First-principles data

fergusonite YNbO<sub>4</sub>, +2.25% uniaxial strain along [001], other dimensions held; r2SCAN+rVV10; calculated smallest direct gap: 4.181 eV [expt.: unstrained YNbO4 (monoclinic fergusonite, C2/c): band gap 4.55 eV (powder, UV-vis diffuse reflectance)]
rutile RuO<sub>2</sub>, at 6 GPa; LDA; density of states within about 0.2 eV of the Fermi level: 0.528 states/eV per atom
wurtzite AlSb, +2.4% biaxial strain in the (11-20) plane; MACE-MPA-0 (machine-learned potential); energy relative to the unstrained cell: 9.555 meV/atom; mean in-plane stress, positive in tension: 2.091 GPa
ZnSn5O6 (Cm); HSE06@PBE; calculated band gap: 1.7 eV